First-principles data

SbVAs2Cl2 in P3m1 was studied in PBE+D3(BJ), where its formation energy equals -0.22 eV/atom.
When InP (F-43m) is measured, the Poisson's ratio is 0.36, the nanoindentation hardness is 6.41 GPa, the longitudinal speed of sound is 5.16 km/s, the transverse speed of sound is 3.1 km/s (zincblende, 300 K) and the Debye temperature is 425 K (quoted as acoustic-phonon Debye temperature, approximate). Within WC, cubic InP in F-43m is found to have a Poisson's ratio (Hill average) of 0.293, a Vickers hardness (empirical estimate) of 4.899 GPa, a longitudinal speed of sound in a polycrystal of 4.817 km/s, a transverse speed of sound in a polycrystal of 2.606 km/s and an elastic Debye temperature of 294.8 K.
Within PET-OMat-S (machine-learned potential), RuIr in P-6m2 (-3% (0001) biaxial strain) is found to have an energy relative to the unstrained cell of 54.56 meV/atom and a mean in-plane stress, positive in tension of -22.45 GPa.
Ru5Ir in R32 was studied in vdW-DF-C09, where its density of states within about 0.2 eV of the Fermi level equals 0.832 states/eV per atom.
Within DFT (r2SCAN), Sr2TiRuO6 in P4/mmm is found to have a density of states within about 0.2 eV of the Fermi level of 0.128 states/eV per atom.
In2AlP2As in I-4m2 was studied in PBE0@PBE, where its calculated smallest direct gap equals 2.228 eV.
Within DFT-PBEsol, AgVTe2 in R-3m (remark: not the ground state) is found to have a magnetic moment of 0.52 μB/atom.
Within SevenNet-0 (machine-learned potential), CdIn2 in Fm-3m is found to have a bulk modulus of 39 GPa.